First-principles data

With DFT-r2SCAN, we obtain for PdSn$_4$ [Ccce] a density of states within about 0.2 eV of the Fermi energy of 0.322 states/eV per atom.
Calculations on NbPtSe$_2$Te$_2$ [P2/m] with PW91 yield a density of states within about 0.2 eV of the Fermi energy of 0.703 states/eV per atom.
With DFT-r2SCAN, we obtain for Zr$_3$CN [R-3] a density of states within about 0.2 eV of the Fermi energy of 0.689 states/eV per atom.
Calculations on chromium mononitride [Fm-3m] (on the lattice of NbN) with PW91 yield a density of states within about 0.2 eV of the Fermi energy of 0.699 states/eV per atom, an average band velocity magnitude at E$_F$ of 2.252 10⁵ m/s, an electron spin polarization in an energy window around E$_F$ of 78.24 % and a largest single-site spin moment (m$_{max}$) of 2.658 μ_B. When unstrained CrN (Fm-3m) is measured, the ordered moment is 2.4 μB (for Cr, in the orthorhombic phase below the Néel point, by neutron diffraction).
With DFT-PBE, we obtain for CaPd$_5$ [P6/mmm] (on the lattice of CaCu5) a density of states within about 0.2 eV of the Fermi energy of 0.660 states/eV per atom.
With SCAN, we obtain for PtNiGeSi [P2$_1$] (-2.25% uniaxial strain along [100]) a density of states within about 0.2 eV of the Fermi energy of 0.437 states/eV per atom.
With DFT-PBEsol, we obtain for BaSrPCl [P4/mmm] a density of states within about 0.2 eV of the Fermi energy of 0.131 states/eV per atom, a Voigt–Reuss–Hill shear modulus of 23.29 GPa, a modulus of elasticity (Hill average) of 58.54 GPa, an elastic stiffness constant C$_{11}$ of 68.34 GPa, an elastic stiffness constant C$_{12}$ of 36.13 GPa and an elastic stiffness constant C$_{13}$ of 10.61 GPa.
Calculations on ZrTiSi$_2$ [Pmc2$_1$] with DFT-r2SCAN yield a density of states within about 0.2 eV of the Fermi energy of 0.272 states/eV per atom.